When Zr3Ti3B2S4 (P-6m2) is calculated with r²SCAN, the volume per atom is 15.4 Å³ per atom. We ran r²SCAN on PaPtGe (P6$_{3}$/mmc) and found that its volume per atom is 20.4 Å³ per atom. We ran r²SCAN+rVV10 on Fe$_{2}$OSe (P4/mmm) and found that its volume per atom is 14.2 Å³ per atom. When 1T-PdTe$_{2}$ is calculated with PBE, the volume per atom is 25.3 Å³ per atom. In the lab, it shows a volume of 23.90 Å³/atom (113 K, diffraction).